* Zn$_4$Cd$_2$S$_5$Se (Cm, no. 8), neutral native Cd interstitial (Cd$_{\mathrm{i}}$), supercell size: 36 atoms: DD-PBE0 computed max. energy gap near E$_F$ 0.869 eV, computed energy gap between occupied and unoccupied states 0.684 eV
* SnHfO$_4$ (Cmmm, no. 65): HSE computed max. energy gap near E$_F$ 4.120 eV, computed energy gap between occupied and unoccupied states 4.120 eV
* AgKC$_2$ (P4/mmm, no. 123), substitutional Cu on the Ag site (Cu$_{\mathrm{Ag}}$), 1 out of 8: optB86b-vdW computed max. energy gap near E$_F$ 2.185 eV, computed energy gap between occupied and unoccupied states 2.185 eV
* Cd8STe7 (Amm2), neutral S-on-Te antisite (site 2 of 4), 32-atom cell: GGA-PBEsol computed max. energy gap near E$_F$ 0.306 eV, computed energy gap between occupied and unoccupied states 0.306 eV
* Sn$_2$Ti$_2$ZrS$_{10}$ (P3m1, no. 156), neutral vacancy on the S sublattice (V$_{\mathrm{S}}$) (site 7 of 10), supercell size: 45 atoms: DD-RSH-CAM+SOC computed max. energy gap near E$_F$ 1.000 eV, computed energy gap between occupied and unoccupied states 1.000 eV
* Bi3SbSe3Te3 (Cm), As substituting for Bi (site 1 of 3), 1 in 12: HSE06+D3(BJ) computed max. energy gap near E$_F$ 0.620 eV, computed energy gap between occupied and unoccupied states 0.620 eV
* ScGaAl4N6 (P3m1), O substituting for N (site 2 of 6), 1 in 24: HSE computed max. energy gap near E$_F$ 3.241 eV, computed energy gap between occupied and unoccupied states 0.459 eV, net spin magnetisation per cell 1 Bohr magnetons, largest local magnetic moment (spin contribution) 0.166 Bohr magnetons
* WMn$_3$O$_6$ (R-3, no. 148), neutral vacancy on the W sublattice (V$_{\mathrm{W}}$) (site 2 of 2), supercell size: 40 atoms: HSE (remark: not the ground state) computed max. energy gap near E$_F$ 1.185 eV, computed energy gap between occupied and unoccupied states 1.185 eV, net spin magnetisation per cell 54 Bohr magnetons, largest local magnetic moment (spin contribution) 4.269 Bohr magnetons
* LT-PtTiGe, substitutional Ir on the Ti site (Ir$_{\mathrm{Ti}}$), 1 out of 8: HSE (remark: doubtful: the run may have ended in a false, metastable or unconverged electronic or spin state) computed max. energy gap near E$_F$ 0.269 eV, computed energy gap between occupied and unoccupied states 0.269 eV
* In2Ga2PAs3 (Pm), Mg substituting for Ga (next to 3 As and 1 P), 25% Mg: HSE computed max. energy gap near E$_F$ 0.892 eV, computed energy gap between occupied and unoccupied states 0.000 eV
* Bi$_2$Ge$_3$O$_9$ (P6$_3$/m, no. 176), substitutional Be on the Bi site (Be$_{\mathrm{Bi}}$), 1 out of 4: HSE computed max. energy gap near E$_F$ 4.764 eV, computed energy gap between occupied and unoccupied states 0.000 eV
* LiNbO3-type SnZnO$_3$, substitutional Nb on the Sn site (Nb$_{\mathrm{Sn}}$), Nb doping level: 7.14%: HSE computed max. energy gap near E$_F$ 3.170 eV, computed energy gap between occupied and unoccupied states 0.000 eV; vs observed: undoped SnZnO3 (R3c): band gap = 3.4 eV
* NiCdC$_2$O$_6$ (R-3, no. 148): DD-r2SCANH computed max. energy gap near E$_F$ 6.242 eV, computed energy gap between occupied and unoccupied states 6.242 eV, largest local magnetic moment (spin contribution) 1.802 Bohr magnetons
* Tl$_4$KBr$_5$ (Immm, no. 71), substitutional Cl on the Br site (Cl$_{\mathrm{Br}}$) (site 1 of 3), 1 out of 15: r²SCAN computed max. energy gap near E$_F$ 2.865 eV, computed energy gap between occupied and unoccupied states 2.865 eV
* FeCl$_3$ (P1, no. 1), substitutional Mn on the Fe site (Mn$_{\mathrm{Fe}}$) (site 1 of 2), 1 out of 8: r2SCAN+D3(BJ) computed max. energy gap near E$_F$ 0.978 eV, computed energy gap between occupied and unoccupied states 0.978 eV
* GaTlO$_2$ (Ima2, no. 46), substitutional Mg on the Tl site (Mg$_{\mathrm{Tl}}$), 1 out of 8: HSE computed max. energy gap near E$_F$ 1.891 eV, computed energy gap between occupied and unoccupied states 0.674 eV, net spin magnetisation per cell 1 Bohr magnetons, largest local magnetic moment (spin contribution) 0.093 Bohr magnetons
* Mn$_3$Cs$_2$Te$_4$ (Ibam, no. 72): LC-ωPBE (remark: not the ground state) computed max. energy gap near E$_F$ 6.539 eV, computed energy gap between occupied and unoccupied states 6.539 eV, largest local magnetic moment (spin contribution) 4.676 Bohr magnetons
* HZn$_2$BO$_4$ (P2$_1$, no. 4), substitutional Si on the B site (Si$_{\mathrm{B}}$), Si doping level: 25%: r²SCAN computed max. energy gap near E$_F$ 1.724 eV, computed energy gap between occupied and unoccupied states 1.089 eV; vs observed: undoped HZn2BO4 (P21): band gap = 5.33 eV (powder, 295 K, diffuse reflectance)
* AlCrF$_6$ (P-31c, no. 163), neutral vacancy on the F sublattice (V$_{\mathrm{F}}$), supercell size: 48 atoms: DD-r2SCANH (remark: doubtful) computed max. energy gap near E$_F$ 5.517 eV
* MgMn2SnO6 (R3): HSE (remark: doubtful) computed max. energy gap near E$_F$ 1.252 eV
* CaGeO$_3$ perovskite (Pnma, no. 62), substitutional Sn on the Ca site (Sn$_{\mathrm{Ca}}$), 1 out of 8: HISS+SOC (remark: doubtful) computed max. energy gap near E$_F$ 2.651 eV
* orthorhombic BeSiN$_2$, substitutional Pt on the Si site (Pt$_{\mathrm{Si}}$), 1 out of 8: HSEsol computed max. energy gap near E$_F$ 2.885 eV, computed energy gap between occupied and unoccupied states 1.563 eV
* ZrHf$_3$O$_8$ (C2/m, no. 12), substitutional Ge on the Hf site (Ge$_{\mathrm{Hf}}$) (site 1 of 2), 1 out of 12: HSE computed max. energy gap near E$_F$ 4.835 eV, computed energy gap between occupied and unoccupied states 4.835 eV
* SnGe$_2$STe$_2$ (P3m1, no. 156), substitutional Pb on the Ge site (Pb$_{\mathrm{Ge}}$) (next to 3 S and 3 Te), 1 out of 8: GGA-PBEsol computed max. energy gap near E$_F$ 0.310 eV, computed energy gap between occupied and unoccupied states 0.310 eV